Simulation summary

GGA-PBEsol gives cubic TiVMoIr (F-43m) a cell volume per atom of 14 Å³/atom. LDA predicts that orthorhombic LaBrI2 (Cmcm) (biaxially strained by +3% in the (010) plane, cell otherwise fixed) has a theoretical band gap of 2.4 eV. HSE predicts that rhombohedral W2CGe (R3m) has a theoretical band gap of 0.0 eV. r²SCAN gives monoclinic ordered Sn0.25Ge0.75 (Cm) a lattice parameter along the a axis of 7.241 Å, a lattice parameter b of 4.181 Å, a lattice parameter c of 7.248 Å, a volumetric mass density of 5.402 g cm⁻³, an avg. NN distance r_NN of 2.510 Å and a mean Ge–neighbor distance (4 nearest neighbors) of 2.546 Å. r2SCAN+D4 predicts that Be2Zn2S3Se (Pm) has a direction-averaged hole mass m_h (harmonic mean) of 0.522 m_e. GGA-PBEsol gives rhombohedral KYIn2Cl6 (R3) a direction-averaged hole mass m_h (harmonic mean) of 2.735 m_e, a shear modulus (VRH average) of 3.63 GPa, a Young's modulus (Voigt–Reuss–Hill average) of 10.04 GPa, a second-order elastic constant C11 of 25.88 GPa, a second-order elastic constant C12 of 20.49 GPa and a second-order elastic constant C13 of 11.51 GPa. PET-OMat-S (machine-learned potential) gives trigonal In2Ga4As3Sb3 (P3m1) a second-order elastic constant C44 of 24.10 GPa, a polycrystalline Poisson's ratio ν (Hill average) of 0.256, a Vickers hardness H_V from an empirical formula of 4.162 GPa, a longitudinal sound velocity v_l (polycrystalline) of 3.990 km/s, a transverse elastic wave velocity in the polycrystal of 2.287 km/s and a θ_D from the mean sound velocity of 246.6 K. PBEsol+DMFT predicts that tetragonal HfTiNbN3 (I4mm) has a maximum long-time d-shell magnetic moment in the paramagnetic phase of 0.095 μ_B, a largest instantaneous d-shell moment m_inst of 1.602 μ_B and a quasiparticle mass renormalisation of 1.145. r²SCAN predicts that monoclinic Li2TiCrS4 (P2/m) has a magnetization M of 0.5 μB per atom. PBE0 predicts that K2NiF4-type dicalcium silicate (ε_biax = -1% in the (100) plane) (remark: without LO-TO splitting) has a top zone-centre optical mode of 779 cm-1. PET-MAD-S 1.6+D3(BJ) (machine-learned potential) predicts that zircon-type lutetium phosphate (I4_1/amd) has an orientation-averaged phonon thermal conductivity at 300 K of 13.08 W m-1 K-1, a phonon thermal conductivity κ_ph in the plane normal to c at 300 K of 11.30 W m-1 K-1, a c-axis lattice thermal conductivity at 300 K of 16.64 W m-1 K-1 and a direction-averaged lattice contribution to the thermal conductivity at 300 K with every element isotopically pure of 13.10 W m-1 K-1. When it is measured, the thermal conductivity is 11.97 W/(m K) (polycrystal, 98% dense, 293 K, from thermal diffusivity and specific heat). r²SCAN predicts that monoclinic K2CuF2Br2 (C2/m) has a magnetization M of 0.1 μB per atom. PET-OMAD-S (machine-learned potential) predicts that tetragonal NaRbS (P4_2/mmc) (remark: without LO-TO splitting) has a top zone-centre optical mode of 219 cm-1. evGW0@r2SCAN gives monoclinic ordered Ca2ZnSb0.5As0.5Bi (Cm) a theoretical lowest direct bandgap of 0.896 eV. MACE-MPA-0 (machine-learned potential) predicts that tetragonal bismuth oxytelluride (I4/mmm) (ε_biax = +1.6% in the (110) plane) (remark: without LO-TO splitting) has a top zone-centre optical mode of 409 cm-1. r²SCAN predicts that hexagonal CrCoGe (P6_3/mmc) (remark: without LO-TO splitting) has a top zone-centre optical mode of 309 cm-1. PET-OMat-S (machine-learned potential) gives rhombohedral K2AlTlI6 (R3) a cell volume per atom of 45 Å³/atom. HISS predicts that Ti2Ge (I4/mmm) has a cell volume per atom of 15 Å³/atom. AM05+U gives monoclinic Y2VFeO2Se4 (C2/m) a theoretical band gap of 0.0 eV. GGA-PBEsol gives Ba2ZrSnO6 (Fm-3m) a theoretical band gap of 4.2 eV. Measurements on BaZr0.5Sn0.5O3 (alloy, Pm-3m) find a band gap of 4.2 eV (UV-vis diffuse reflectance at room temperature). r²SCAN gives tetragonal CrAu5 (P4/mmm) (remark: not the ground state) a volumetric mass density of 16.63 g cm⁻³, an avg. NN distance r_NN of 2.849 Å, a lattice parameter along the a axis of 2.944 Å, a lattice parameter c of 11.94 Å and an average nearest-neighbor distance at the 12-coordinate Au site of 2.915 Å. GGA-PBEsol gives monoclinic K4AuHCl2 (P2/m) a min. optical phonon freq. at Γ (imag. as negative) of 37.88 cm-1, a ⟨ε_∞⟩ of 2.954 and a polarization-averaged long-wavelength refractive index of 1.719. GGA-PBEsol predicts that monoclinic Na2BiInS4 (P2/m) has a min. optical phonon freq. at Γ (imag. as negative) of 61.54 cm-1, a ⟨ε_∞⟩ of 7.377 and a polarization-averaged long-wavelength refractive index of 2.716. r²SCAN predicts that tetragonal Sr2CdO3 (I4/mmm) has an effective mass of electrons of 0.34 m_e. HSE predicts that orthorhombic Al3AsSb2 (Imm2) has a theoretical band gap of 1.7 eV. r²SCAN gives trigonal Ta2TiCo9 (P-3m1) (ε_biax = -1.5% in the (0001) plane) (remark: without LO-TO splitting) a top zone-centre optical mode of 321 cm-1. TASK gives stannite CuZn2InS4 (I-42m) (+0.8% uniaxial deformation along [110]) a theoretical band gap of 1.8 eV. r²SCAN gives orthorhombic Ti3Mn3IrRh2Sn3 (Imm2) (remark: doubtful: the gap is so narrow that the bands may be inverted) a direction-averaged hole mass m_h (harmonic mean) of 0.341 m_e. GGA-PBEsol gives rhombohedral Hf2ZrC2 (R-3m) a K_0 of 162 GPa. r²SCAN gives orthorhombic Ni6SnPb (Cmmm) a mean Pb–neighbor distance (12 nearest neighbors) of 2.649 Å. HSE predicts that trigonal KMgBiBr6 (P312) has a volumetric mass density of 3.813 g cm⁻³, an avg. NN distance r_NN of 2.786 Å, a lattice parameter along the a axis of 7.195 Å, a lattice parameter c of 7.302 Å and an average nearest-neighbor distance at the 6-coordinate K site of 3.361 Å. CAM-B3LYP predicts that AgIn2PSe2 (I-4m2) (+1% biaxial strain in the (001) plane) has a theoretical band gap of 3.3 eV.